Calculated properties

YScN2 (P4/nmm, No. 129), superlattice, 2/2 stacking by r2SCAN meta-GGA → theoretical density 5.101 g/cc, average nearest-neighbor distance 2.256 Å, a 3.350 Å, cell parameter along the c axis 9.393 Å, average nearest-neighbor distance around Sc (CN = 6) 2.328 Å, average nearest-neighbor distance around Y (CN = 6) 2.396 Å
Si (P43212) by HSE06 hybrid DFT → theoretical density 2.590 g/cc, average nearest-neighbor distance 2.359 Å, a 5.638 Å, cell parameter along the c axis 6.797 Å, average nearest-neighbor distance around Si (CN = 4) 2.367 Å; vs measured: Si (P43212): a = 5.67, c = 6.79 Å (nanostructure, selected-area electron diffraction); Si (diamond type, Fd-3m): density = 2.33 g/cm³
Fe2CuCo2NiCd2 (P-4m2, No. 115) by DFT (PBEsol) → theoretical density 9.373 g/cc, average nearest-neighbor distance 2.556 Å, a 3.856 Å, cell parameter along the c axis 6.871 Å, average nearest-neighbor distance around Cd (CN = 12) 2.631 Å
ScCoB2 (Amm2, No. 38) by DFT (PBEsol) → theoretical density 4.693 g/cc, average nearest-neighbor distance 1.933 Å, a 3.138 Å, unit-cell parameter b 4.813 Å, cell parameter along the c axis 5.881 Å, average distance between each B atom and its closest neighbour 1.653 Å
LaAuInGa2 (Imm2) by r2SCAN meta-GGA → theoretical density 8.851 g/cc, average nearest-neighbor distance 2.723 Å, a 4.378 Å, unit-cell parameter b 4.497 Å, cell parameter along the c axis 11.25 Å, average nearest-neighbor distance around Au (CN = 5) 2.636 Å
Er2B3C2 (Cmmm, No. 65) by DFT (PBEsol) → theoretical density 8.021 g/cc, average nearest-neighbor distance 1.759 Å, a 3.334 Å, unit-cell parameter b 13.61 Å, cell parameter along the c axis 3.567 Å, average nearest-neighbor distance around Er (CN = 10) 2.602 Å
Ga2VPO8 (P-4, No. 81), superlattice, 1/1 stacking by HSE06 hybrid DFT → theoretical density 2.773 g/cc, average nearest-neighbor distance 1.644 Å, a 5.187 Å, cell parameter along the c axis 7.776 Å, average nearest-neighbor distance around V (CN = 4) 1.691 Å, average nearest-neighbor distance around P (CN = 4) 1.528 Å
CsRbKCu3AsP (R3m), 2 + 2 superlattice by HSE06 hybrid DFT → theoretical density 4.099 g/cc, average nearest-neighbor distance 2.760 Å, a 6.169 Å, cell parameter along the c axis 40.85 Å, average nearest-neighbor distance around Rb (CN = 14) 3.641 Å, average nearest-neighbor distance around Cs (CN = 14) 3.686 Å
hübnerite (manganese(II) tungstate) by HSE06 hybrid DFT (remark: not the ground state) → theoretical density 7.219 g/cc, average nearest-neighbor distance 1.876 Å, a 4.829 Å, unit-cell parameter b 5.792 Å, cell parameter along the c axis 4.981 Å, conventional unit-cell parameter β 91.14 degrees; vs measured: density = 7.2 g/cm³, a = 4.824, b = 5.75, c = 4.99 Å (on the paper's own axes)
magnesium metastannate (Cmcm, No. 63) by HSE06 hybrid DFT → theoretical density 5.883 g/cc, average nearest-neighbor distance 2.052 Å, a 2.993 Å, unit-cell parameter b 9.769 Å, cell parameter along the c axis 7.376 Å, average nearest-neighbor distance around Mg (CN = 8) 2.326 Å
Pd2AlSn (Pmc21), 1 + 1 superlattice by r2SCAN meta-GGA → theoretical density 8.520 g/cc, average nearest-neighbor distance 2.562 Å, a 3.439 Å, unit-cell parameter b 6.659 Å, cell parameter along the c axis 6.102 Å, average nearest-neighbor distance around Sn (CN = 6) 2.680 Å
Zr6CdIn (Pm-3, No. 200), superlattice, 1/1 stacking by r2SCAN meta-GGA → theoretical density 7.213 g/cc, average nearest-neighbor distance 2.888 Å, a 5.628 Å, average nearest-neighbor distance around In (CN = 12) 3.149 Å, average nearest-neighbor distance around Cd (CN = 12) 3.144 Å